Computed values

monoclinic HfSnS2Se2 (#10); HSEsol (remark: doubtful: so small a gap may close between the k-points); calculated band gap: 0.1 eV
monoclinic Bi4Sb4Te11Se (#6); PBE+D3(BJ) (remark: doubtful: the gap is so narrow that the bands may be crossed or inverted); calculated band gap: 0.1 eV
Cu (Fm-3m); rVV10; calculated band gap: 0.0 eV [measured: band gap 0 eV (a metal, no gap)]
tetragonal Na2PtH4 (#139); HSE06@PBE; calculated band gap: 3.2 eV
monoclinic Te2As2S (#12); PBE (remark: doubtful: the gap is so narrow that the bands may be crossed or inverted); calculated band gap: 0.1 eV
rhombohedral Al2CS (11-20) surface (#160), 3.5 Å film; HSE06@PBE; calculated band gap: 2.7 eV
orthorhombic CsKTe3 (110) surface (#36), 20.8 Å film; PBE; calculated band gap: 0.6 eV
Y2SSe2 (P-6m2), (11-20) surface, 8.8 Å film; HSE06@PBE; calculated band gap: 1.8 eV
Cs12O2Br5Cl3 (R32); HSE06@PBE; calculated band gap: 3.6 eV
tetragonal CdZn2Te3 (100) surface (#119), 4.4 Å film; HSE06@PBE; calculated band gap: 2.9 eV
gray arsenic; WC; calculated band gap: 0.0 eV [measured: As (grey amorphous): band gap 1.2 eV (300 K)]
trigonal Co2Ta5NbS12 (#150); LAK; calculated band gap: 0.0 eV
monoclinic W3Ge2Si4 (#12); LDA; calculated band gap: 0.0 eV
tetragonal BaAl4 (100) surface (#139), 13.6 Å film; WC; calculated band gap: 0.0 eV
cubic lutetium dihydride (110) surface, 14.2 Å film; PBEsol; calculated band gap: 0.0 eV [measured: bulk LuH2 (Fm-3m): band gap 0 eV (a metal, no gap)]
C49 titanium disilicide (001) surface (#63), 8.9 Å film; SCAN; calculated band gap: 0.0 eV [measured: bulk TiSi2 (C49, Cmcm): band gap 0 eV (metallic, no gap)]
monoclinic InGaAl2Sb2As2 (#6); HSE06@PBE; calculated band gap: 0.7 eV
rhombohedral Zr2CN (11-20) surface (#166), 9.8 Å film; WC; calculated band gap: 0.0 eV
tetragonal In2GaPSb2 (#119); PBE0; calculated band gap: 1.0 eV
orthorhombic Tl2ClI (#38), atomically thin sheet, 2 layers; LDA; calculated band gap: 1.5 eV
hexagonal Ga2TeSe (#186), atomically thin sheet, 2 layers; PBE+D3(BJ); calculated band gap: 0.9 eV [measured: GaTe0.5Se0.5 (alloy, monoclinic, C2/m): band gap 1.8 eV (nanostructure, photoluminescence)]
trigonal AuCuSnBi (11-20) surface (#156), 4.4 Å film; PBEsol; calculated band gap: 0.0 eV
tetragonal LaB5C (#99); LDA; calculated band gap: 0.0 eV
Pt2Mo-type VNi2 (110) surface (#71), 8.1 Å film; PBEsol; calculated band gap: 0.0 eV
tetragonal NaLiPtH4 (#119); HSE06@PBE; calculated band gap: 3.2 eV
W2MoTe4Se2, atomically thin sheet; HSE06@PBE; calculated band gap: 1.6 eV
Cr2BrCl5, atomically thin sheet; HSEsol; calculated band gap: 3.7 eV
Hf4TiSe10 (C2/m), sheet, 2 layers; PBE+D3(BJ) (remark: doubtful: the gap is so narrow that the bands may be crossed or inverted); calculated band gap: 0.0 eV
GeSiO4 (P-421m), (001) surface, 5.6 Å film; HSE06@PBE; calculated band gap: 4.9 eV
PtS (P42/mmc); r2SCAN; calculated band gap: 0.7 eV [measured: optical gap 0.8 eV (tetragonal, B17, polycrystal)]
monoclinic PbCdBr4 (#10); HSE06@PBE; calculated band gap: 3.5 eV
hexagonal bismuth tellurochloride (#186), atomically thin sheet, 1 layer; PBE+D3(BJ); calculated band gap: 1.8 eV [measured: bulk BiTeCl (polar hexagonal layered, P63mc): band gap 0.7 eV (optical spectroscopy)]